DFT results

According to r2SCAN-L, AlB3P2As2 [Cmm2] (on the lattice of AlB3P2Sb2) has a calculated band gap of 0.90 eV.
According to DFT-HSE06, α-B [R-3m] has a calculated smallest direct gap of 2.540 eV. Experiment gives B (amorphous) a smallest direct gap of 2.08 eV (298 K, onset of direct absorption, tentative assignment, 0.37 um film, optical absorption).
At the SOGGA level, Hg2GeSiAs4 [I-4] (under uniaxial strain of -1% in the [001] direction) shows a volume of 24.2 Å³/atom.
At the HSE06+D3(BJ) level, 2H-SnS2 [P-3m1] (+0.75% shear strain between [1-100] and [0001]) shows a calculated band gap of 2.23 eV. When unstrained SnS2 (P-3m1) is measured, the band gap is 2.28 eV (single crystal, XPS and inverse photoemission).
At the MACE-MPA-0 (machine-learned potential) level, ZrNbGe2Sb2 [P4mm] (-1% biaxial strain in the (001) plane) shows a lowest optical phonon at the zone centre (negative if imaginary) of 102.7 cm⁻¹.
According to DFT-HSE06, Hg2Rh3Sb [P-3m1] (remark: without LO-TO splitting) has a highest zone-center phonon of 179 cm-1.
According to DFT-PBEsol, AlScN2 [R-3m] (P = 7.5 GPa) has a volume of 9.4 Å³/atom.
At the optB88-vdW level, Hf4N2AsTe [P-6m2] shows a formation energy of -1.25 eV/atom.
According to DFT (LDA), BiYOS2 [Ima2] (remark: doubtful: it includes the strain energy of another functional's geometry) has a formation energy of -1.82 eV/atom.
At the r2SCAN+SOC level, Li4Au [I4/mmm] shows a volume of 17.2 Å³/atom.
According to DFT-r2SCAN, Cd3STe2 [Imm2] (-3% isotropic strain within the (001) plane) has a lowest optical phonon at the zone centre (negative if imaginary) of 31.93 cm⁻¹.
At the DFT-PBEsol level, TlAsF6 [R-3] shows a mean electronic relative permittivity of 2.422, a long-wavelength refractive index (mean over directions) of 1.556 and a birefringence (extraordinary less ordinary index) of 0.031.
At the GLLB-SC level, Hf2N2Te [Immm] shows a calculated band gap of 1.66 eV.
According to HSE06+D3(BJ), SiP [C2/m] (+1.5% uniaxial strain along [010]) (remark: without LO-TO splitting) has a highest zone-center phonon of 571 cm-1. Experimentally, unstrained SiP (Cmc21) has a highest zone-centre phonon of 554 cm⁻¹ (polarised Raman).
At the BLYP level, Ta2NbC3 [P4/nmm] shows a density of states within about 0.4 eV of the Fermi level of 0.336 states/eV per atom.
At the DFT-HSE06 level, CdNa2SiSeTe3 [Cm] shows an electron effective mass of 0.19 m_e.